Calculated properties

crystal & symmetry & case & method & remark & result & expt. \\
\hline
Pd1 Pt1 Si2 & #31 & under biaxial strain of +1.6% in the (100) plane & PBEsol & - & distance from silicon to the furthest atom in its first coordination sphere 2.827 Å; out-of-plane strain normal to (100) -2.040 % & - \\
O2 Pb1 Sn1 & #129 & - & rev-vdW-DF2 & - & calculated band-gap energy 0.68 eV & - \\
Sn2CSi5 & Cmm2 & - & MACE-MPA-0 (machine-learned potential) & - & average volume per atom 20.7 Å^3/atom & - \\
Al5P3As2 & R3m & - & HSEsol & - & calculated band-gap energy 1.89 eV & - \\
bromellite (BeO) & - & uniaxial [11$\bar{2}$0] strain of +3% & PBE & - & average volume per atom 7.2 Å^3/atom & unstrained BeO (P63mc): volume = 6.90 Å³/atom (diffraction) \\
lanarkite-type Pb$_2$MoO$_5$ & - & +2% axial strain along [010] at fixed cross-section & LDA & - & harmonic average of the effective mass of holes over crystal directions 2.291 m_0; strain energy per atom 1.885 meV per atom; applied uniaxial stress (σ > 0 for tension) 1.844 GPa & - \\
1T-HfS$_2$ & #164 & uniaxial [1$\bar{1}$00] strain of +2% & PBE+D3(BJ) & - & average volume per atom 21.8 Å^3/atom & - \\
Ga2 N3 Y1 & #11 & - & r²SCAN & - & calculated minimum direct band gap 1.562 eV & - \\
YSc6AlN8 & Pm & - & LDA & - & mass density 4.680 g/cm^3; mean NN distance 2.166 Å; unit-cell edge length a 6.291 Å; length of lattice vector b 3.147 Å; c-axis lattice parameter 8.920 Å; β (conventional cell) 90.14 ° & - \\
B2 Ga3 In1 N6 & #156 & - & rev-vdW-DF2 & - & average volume per atom 11.1 Å^3/atom & - \\
tiemannite (HgSe) & - & under biaxial strain of -1.2% in the (001) plane & PBEsol & - & lowest Γ-point phonon frequency excluding acoustic modes (imaginary reported as negative) 125.4 1/cm & - \\
ordered Mg$_{0.5}$Cd$_{0.5}$Se & #160 & with the lattice vectors of MgCdS$_2$ & PBE & - & VRH shear modulus G 9.24 GPa; Young's modulus (Voigt–Reuss–Hill average) 26.70 GPa; C11 98.77 GPa; C12 75.28 GPa; C13 69.07 GPa & - \\
ordered Hf$_{0.25}$Ti$_{0.75}$Si & #6 & -4.5% axial strain along [100] at fixed cross-section & PBEsol & doubtful & strain energy per atom 34.34 meV per atom & - \\
Bi1 Ca3 O7 Ta1 & #107 & - & PBE & - & mass density 4.929 g/cm^3; mean NN distance 2.109 Å; unit-cell edge length a 3.877 Å; c-axis lattice parameter 27.89 Å; average distance from the Ta site to its 6 nearest neighbors 1.967 Å & - \\
2H-WSe$_2$ & - & - & GW (G0W0 from PBE) & - & calculated band-gap energy 1.37 eV & band gap = 1.2 eV (2H) \\
In1 N1 Zr2 & #194 & - & TPSS & - & calculated band-gap energy 0.00 eV & - \\
Zn$_2$SiO$_4$-II & - & - & SevenNet-0+D3(BJ) (machine-learned potential) & - & average volume per atom 11.6 Å^3/atom & Zn2SiO4 (R-3): volume = 12.52 Å³/atom (diffraction) \\
Au1 In1 Se2 & #156 & - & PBE & - & electronic density of states near the Fermi level (within about 0.2 eV) 0.191 states/eV per atom & - \\
Bi2 S1 Te2 & - & ultrathin sheet & PBE & - & calculated minimum direct band gap 1.292 eV & - \\
layered LiCoO2 & - & -1% biaxial strain in the (11-20) plane & PBEsol & - & c-axis lattice parameter 13.66 Å; mass density 5.226 g/cm^3; mean NN distance 1.936 Å; minimum first-shell coordination distance d$_{min}$ of Co 1.898 Å; distance from cobalt to the furthest atom in its first coordination sphere 1.906 Å; out-of-plane strain normal to (11$\bar{2}$0) 0.526 % & unstrained LiCoO2 (HT-LCO, layered, R-3m): a = 2.816, c = 14.08 Å; unstrained LiCoO2 (α-NaFeO2 type, R-3m): density = 5.1 g/cm³ (theoretical (X-ray) density) \\
InBN2 & Cm & +2% uniaxial strain along [010] & MACE-MPA-0 (machine-learned potential) & - & average volume per atom 11.9 Å^3/atom & - \\
Cr1 Mo1 Te4 & #187 & shear strain of +0.75% between the [11$\bar{2}$0] and [1$\bar{1}$00] directions & rev-vdW-DF2 & - & calculated band-gap energy 0.00 eV & - \\
Nb1 Ru2 Ti1 & #225 & - & PBE & - & unit-cell edge length a 6.255 Å; mass density 9.306 g/cm^3; mean NN distance 2.709 Å & - \\
Al1 I4 Li1 & #109 & - & PET-OMat-S+D3(BJ) (machine-learned potential) & - & VRH shear modulus G 4.78 GPa; Young's modulus (Voigt–Reuss–Hill average) 12.58 GPa; frequency of the highest optical mode at Γ in the computed cell 396.0 1/cm; energy difference ΔE with respect to the P$\bar{4}$m2 ordered configuration -150.6 meV per atom & - \\